First-principles data

According to r2SCAN0, MgO4S [Cmcm] has a net spin moment of 0.00 μB/atom. When O6Pb2SbY (C2/c) is measured, the volume is 14.33 Å³/atom (300 K, diffraction). At the HSEsol level, O6Pb2SbY [R3] shows a cell volume per atom of 14.2 Å^3/atom. At the r2SCAN level, an Al16As31Ga15Si2(01-12) slab [R3m] shows a surface energy γ of 0.97 J/m². According to r2SCAN, MgZrS2 [P63/mmc] has a B_0 of 108 GPa. At the HSE06, on the structure from r2SCAN level, Gd2Si2O7 [Pnma] shows an ion-clamped dielectric constant of 3.07. At the r2SCAN level, Hf3Cu2Ag intermetallic [Fd-3m] shows a ρ of 12.10 g/cm3, an E_compound − E_competing phases of 146 meV/atom, a cohesive energy per atom of 4.97 eV atom⁻¹ and an electronic density of states at the Fermi level N(E_F) of 0.98 per eV per atom. At the r2SCAN level, Ba5F36GeK7Li5Zn6 [Cm] shows a calculated bandgap energy of 4.48 eV. According to r2SCAN+rVV10, YAgSe (yttrium silver selenide) [Pnma] has a cell volume per atom of 23.6 Å^3/atom.